1. tetragonal Ti3Au (P4/mmm, No. 123): MS-PBEl volume 17 Å³ per atom; vs lab value: Ti3Au (Pm-3m): volume 17.83 Å³/atom (diffraction)
2. B2NAs (P-4m2), -1.6% uniaxial strain along [001]: PBEsol energy relative to the unstrained cell 3.090 meV/atom, uniaxial stress, positive in tension -6.385 GPa
3. orthorhombic Ga5N4Sb (Imm2, No. 44): r²SCAN (remark: without LO-TO splitting) highest zone-center phonon 663 cm⁻¹
4. Cs2TeO4 (I4/mmm): PBEsol (remark: doubtful: two programs disagree under PBEsol) static dielectric constant 22
5. monoclinic ordered In0.75Ga0.25As0.75Sb0.25 (Pm, No. 6): HISS+SOC computed smallest direct gap 0.225 eV
6. rhombohedral Y6NbS12 (R-3, No. 148): PBEsol volume 23 Å³ per atom
7. VP2 (C2/m), -0.8% uniaxial strain along [001]: PBEsol computed band gap 0.0 eV
8. Ag2InGaTe4 (I-4): TASK computed band gap 1.1 eV; vs lab value: AgGa0.5In0.5Te2 (alloy, I-42d): band gap 1.12 eV (film, 295 K, optical absorption edge)